Compound & Symmetry & Case & observed & Functional & Remark & Result \\
\hline
Ge1 H8 Pb1 & Amm2 & - & - & PET-OMAD-S (machine-learned potential) & doubtful: it includes the strain energy of another functional's geometry & ΔEf 0.22 eV per atom \\
Be3 Na2 S4 & P-6m2 & (0001) biaxial strain, ε∥ = +2.4%, ε⊥ = 0 & - & PBE & - & electron effective mass 0.61 mₑ \\
Cd1 Se2 Sn2 Te1 & C2 & ordering with C2 symmetry, 50% of pairs unlike & - & PET-OMat-S (machine-learned potential) & - & mean atomic volume 28.4 A^3/atom \\
Be1 Cd1 S1 Se1 & R3m & - & - & r2SCAN & - & calculated lowest direct band-gap energy E_dir 1.641 eV \\
Ba2 O6 Pb1 Zr1 & Fm-3m & -2% biaxial strain parallel to (001) & - & PBE & doubtful & electron effective mass 0.37 mₑ \\
Al1 Ga1 Ni6 & P4/mmm & pressure: 1.5 GPa & - & PBEsol & - & magnetization M 0.17 μB/atom \\
InGaNSb & R3m & +2.4% biaxial strain in the (10-10) plane & - & PBEsol & doubtful & Fermi-surface average of vF 4.718 10⁵ m/s; strain energy 7.312 meV/atom \\
MgGeN2 & P3m1 & +1% biaxial strain in the (0001) plane & MgGeN2 (Pna21): band gap 4.28 eV (film, optical transmittance) & PBEsol & doubtful: the gap is so narrow that the bands may be crossed or inverted & calculated energy band gap 0.09 eV \\
aluminum selenide (Al2Se3) & R3 & +0.75% biaxial strain parallel to (0001) & - & GLLB-SC & - & electron effective mass 0.22 mₑ \\
Lu1 Na1 S1 Se1 & I41md & - & - & r2SCAN & - & calculated energy band gap 2.32 eV \\
Ge2 N2 O1 & Cmc21 & (100) biaxial strain, ε∥ = +2.4%, ε⊥ = 0 & - & PBE & - & half-trace of the in-plane stress tensor (compression negative) 4.962 GPa \\
La1 Ru4 Sb4 Y1 & C2/m & uniaxial [001] strain of +1.5% & - & MACE-MPA-0 (machine-learned potential) & - & strain energy 1.423 meV/atom; uniaxial tensile stress (negative in compression) 1.438 GPa \\
8H-zinc sulfide & - & - & band gap 3.83 eV (8H) & HSE06@PBE & - & calculated lowest direct band-gap energy E_dir 3.170 eV \\
Ni3 Pd1 Si4 & Pm & uniaxial [001] strain of -1.2% & - & PBEsol & - & electronic density of states near the Fermi level (within about 0.2 eV) 0.251 states/eV per atom; strain energy 0.913 meV/atom; uniaxial tensile stress (negative in compression) -1.840 GPa \\
Hf1 O7 Sr3 Ti1 & I4mm & - & - & MACE-MPA-0 (machine-learned potential) & - & mean atomic volume 14.2 A^3/atom \\
molybdenum diselenide (MoSe2) & - & two-dimensional structure & - & PBE & - & conduction band minimum below the vacuum level 3.86 eV \\